First-principles data

formula; symmetry; case; observed; functional; remark; result
orthorhombic HfTa2Se4; Pnnm; start: HSE06; -; G0W0 from HSE06 with spin-orbit coupling; -; "margin of the class by G0W0 0.76 eV; inversion energy by G0W0 (negative if inverted) 0.76 eV; lasting inversion energy by G0W0 0.76 eV"
Sc3N; P63/mmc; -; -; DFT-r2SCAN; -; "largest atomic moment 0.45 μB; magnetisation 0.29 T; size of the spin polarisation at Fermi level 23 %"
orthorhombic SrPbO3; -; -; -; G0W0 from r²SCAN (with r²SCAN's spin-orbit coupling added); -; "calculated least direct gap by G0W0 with spin-orbit coupling 1.55 eV; calculated excess of the least direct gap over the band gap by G0W0 with spin-orbit coupling 0.00 eV"
CaTa2Ni4; I4/mmm; -; -; DFT-r2SCAN; -; volume 16 Å³ per atom
Be15Al4O21; Cm; (130) surface; -; DFT-r2SCAN; may be polar; surface energy 1.7 J/m²
tetragonal KGaSe2; I-4m2; -; -; DD-r²SCANH with spin-orbit coupling; -; calculated band gap 2.6 eV
tetragonal Pt4Ge; I4/mmm; -; -; DFT-r2SCAN; -; "largest atomic moment 0.30 μB; magnetisation 0.06 T; size of the spin polarisation at Fermi level 12 %"
Fe8Ti3O18; Cm; -; -; r²SCAN+U; -; "density 4.04 g/cm³; energy above competing phases 99 meV/atom"
Si2O3S; Cmcm; -; -; r²SCAN+rVV10; -; volume 17 Å³ per atom
monoclinic BiTeS4; C2/m; -; -; r²SCAN+rVV10; -; volume 26 Å³ per atom
tetragonal Nb2HgZn2Al2Si2; I4/mmm; -; -; DFT-r2SCAN; -; magnetic moment 0.0 μB per atom
MgTe; P63/mmc; -; "MgTe (hexagonal, P63mc): density = 3.86 g/cm³; MgTe (phase not stated): cohesive energy = 132 kcal/mol, or 2.86 eV per atom (four-coordinate structure)"; r²SCAN+rVV10; -; "density 4.01 g/cm³; energy above competing phases 85 meV/atom; cohesive energy 3.10 eV/atom"
orthorhombic CoPN2; Fdd2; -; -; DFT-r2SCAN; -; "shear modulus 100 GPa; Young's modulus 261 GPa"
HSi2O3F3; P3; -; -; DFT-r2SCAN; -; magnetic moment 0.0 μB per atom
monoclinic Ba4SnC3; P21/m; -; -; DFT-r2SCAN; -; formation energy -0.3 eV per atom
PrCd3; Fm-3m; (110) surface; -; DFT-r2SCAN; -; surface energy 0.8 J/m²
rutile-type ZrO2; -; -; ZrO2 (phase not stated): density = 6.1 g/cm³ (ceramic, hot isostatically pressed), cohesive energy = 7.6 eV per atom; r²SCAN+rVV10; -; "density 5.33 g/cm³; energy above competing phases 74 meV/atom; cohesive energy 7.62 eV/atom"
triclinic Ba3(BO3)Br3; P-1; -; -; DFT-HSE06; -; calculated band gap 5.5 eV
rhombohedral Fe5Co4Sn; R-3m; double counting: fixed, bands: pbesol, kelvin: 600; -; PBEsol+DMFT at 600 K with a fixed double counting; -; "magnetic ions' share of the states at the poorer edge of the gap by DMFT, taken as 0 if there is no gap or a wide band sets it 0.00 %; mean lasting moment of the Fe atoms by DMFT 2.33 μB"
triclinic Mo2O3(OH); P1; -; -; r²SCAN+U; -; bulk modulus 160 GPa
monoclinic CeNb2Sb4; C2/m; -; -; r²SCAN+rVV10; -; "density 7.88 g/cm³; energy above competing phases 253 meV/atom; cohesive energy 4.54 eV/atom; states at Fermi level 0.69 per eV per atom"
cubic Tl2MgO4; Fd-3m; -; -; DFT-r2SCAN; -; formation energy -1.3 eV per atom
SnIrS4; Pbcm; -; -; DFT-r2SCAN; -; magnetic moment 0.0 μB per atom
BaSr2MoSe6; P2; -; -; DFT-r2SCAN; -; formation energy -1.6 eV per atom
orthorhombic LiO2; Cccm; -; -; DFT-r2SCAN; -; magnetic moment 0.0 μB per atom
Na2MnSc2O5; P3m1; -; -; DFT-r2SCAN; -; formation energy -2.9 eV per atom
triclinic HfW4O12; P-1; -; -; r²SCAN+U; -; bulk modulus 147 GPa
orthorhombic CdTeO3; Pnma; -; -; r²SCAN+rVV10; -; magnetic moment 0.0 μB per atom
monoclinic MgHfVN3; P21/m; double counting: fixed, bands: pbesol, kelvin: 600; -; PBEsol+DMFT at 600 K with a fixed double counting; -; magnetic ions' share of the states at the poorer edge of the gap by DMFT, taken as 0 if there is no gap or a wide band sets it 0.00 %
Mo4O11; Pc; -; Mo4O11 (Pna21): volume = 15.03 Å³/atom (diffraction); r²SCAN+U; -; volume 15 Å³ per atom
Mg3Co2Zn; Fd-3m; -; -; r²SCAN+rVV10; -; "largest atomic moment 1.72 μB; magnetisation 0.00 T; size of the spin polarisation at Fermi level 0.00 %; lead of parallel spins over the best other order -29 meV per magnetic atom"
CrSi2; Fddd; (011) surface, no spin; -; DFT-r2SCAN; -; surface energy 2.2 J/m²